{"formula": "hexagonal TaSiC2", "sg": "P6_3mc, hexagonal", "case": "In_Ta defect, 1 in 8", "xc": "GGA-PBEsol", "density of states within about 0.4 eV of the Fermi energy [states/eV per atom]": 0.330}
{"formula": "cubic tin ditelluride (SnTe2)", "sg": "Pa-3, cubic", "case": "As_Te defect, 1 in 16", "xc": "r²SCAN", "remark": "doubtful: it includes the strain energy of another functional's geometry", "ΔE_sub [eV]": 0.11}
{"formula": "B2 TiRu", "case": "(1 1 0) surface plane, 8.6 Å film", "xc": "r²SCAN", "density of states within about 0.2 eV of the Fermi energy [states/eV per atom]": 0.650}
{"formula": "AlInGa2Zn2O8", "sg": "C2/m", "xc": "GGA-PBEsol", "ΔEf [eV atom⁻¹]": -1.99}
{"formula": "hexagonal silicon carbide (SiC)", "sg": "P-6m2, hexagonal", "case": "(11-20) surface plane, 6.2 Å film", "xc": "HSE03", "calculated minimum vertical band gap [eV]": 1.367, "observed": "bulk SiC (3C, F-43m): smallest direct gap 5.8 eV (X5v-X1c critical point transition, assigned with band calculation, reflectivity)"}
{"formula": "M'-yttrium tantalate", "xc": "HSE06@PBE", "calculated minimum vertical band gap [eV]": 6.354, "observed": "YTaO4 (C2/c): band gap 5.0 eV (transmittance)"}
{"formula": "wurtzite CdSe", "sg": "P63mc", "case": "(10-10) surface, 11.2 Å film", "xc": "PBE+D3(BJ)", "calculated minimum vertical band gap [eV]": 1.389, "observed": "bulk CdSe (α, P63mc): band gap 1.74 eV (298 K)"}
{"formula": "Cu3Au-type Pt3V", "case": "v_V× defect, 32-atom cell", "xc": "GGA-PBE", "average outward displacement of the defect's nearest neighbors [Å]": 0.010, "displacement d_max of the most displaced host atom [Å]": 0.010}
{"formula": "tetragonal TiHfN2", "sg": "P4/nmm, tetragonal", "case": "(1 0 0) surface plane, 7.8 Å film", "xc": "SCAN", "density of states within about 0.2 eV of the Fermi energy [states/eV per atom]": 0.518}
{"formula": "InGaSeTe", "sg": "R3m", "case": "Bi substituting for Se, under +1% of biaxial strain in the (0001) plane (on the ordered crystal's own axes), 1 in 7", "xc": "PBE+D3(BJ)", "ΔE_sub [eV]": 1.04}
{"formula": "Sc3Al2N5", "sg": "Immm", "case": "(010) surface, 4.4 Å film", "xc": "r²SCAN", "electron affinity χ [eV]": 2.27}
{"formula": "Sb4Se3Te3", "sg": "C2/m", "xc": "GGA-PBE", "ΔEf [eV atom⁻¹]": -0.18}
{"formula": "orthorhombic titanium oxybromide (TiOBr)", "sg": "Pmmn, orthorhombic", "xc": "r2SCAN+D3(BJ)", "a-axis lattice constant [Å]": 3.363, "lattice constant b [Å]": 4.012, "cell length c [Å]": 7.930, "calculated density [g/cc]": 4.463, "mean nearest-neighbor separation [Å]": 2.195, "average spacing between neighboring layers [Å]": 7.929, "observed": "a = 3.487, b = 3.787, c = 8.529 Å (diffraction, on the paper's own axes), density 4.22 g/cm³ (293 K, pycnometry)"}
{"formula": "BiTaS4", "sg": "Cm", "case": "sheet, 1 layer", "xc": "r²SCAN", "remark": "doubtful: it includes the strain energy of another functional's geometry", "ΔEf [eV atom⁻¹]": -0.60}
{"formula": "zinc blende indium phosphide", "case": "(1 1 0) surface plane, 8.3 Å film", "xc": "GGA-PBEsol", "IP [eV]": 5.23, "observed": "ionisation energy 5.69 eV ((110) face, photoelectric threshold)"}
{"formula": "rhombohedral Zn4MgO5", "sg": "R3m, rhombohedral", "xc": "PBEsol+D3(BJ)", "ΔEf [eV atom⁻¹]": -1.77}